Computed values

1. RuCuAl₄ (P4/mmm), +0.75% biaxial strain in the (001) plane: MS2 density of states within about 0.4 eV of the Fermi energy 0.479 states/eV per atom
2. LaAuAl6 (P4/mmm): r²SCAN density of states within about 0.4 eV of the Fermi energy 0.284 states/eV per atom
3. In₃Ga₃NP₄As (P1): HSE cell volume per atom 21 Å³ per atom
4. CdZn₃O₄ (P2₁), oxygen-site fluorine (site 1 of 4), on 1 of 16 sublattice sites: HSE computed maximum gap around the Fermi energy 1.772 eV, computed E_LUMO − E_HOMO 0.000 eV; vs experimental value: CdZn3O4 (alloy, P63mc): band gap 2.46 eV (film, near-band-edge luminescence)